La21Fe8Sn7C12 (Fm-3m): calculated and measured properties

Volume: calculated: r2SCAN 23.62 Å³/atom | measured: 23.84 Å³/atom (293 K, diffraction)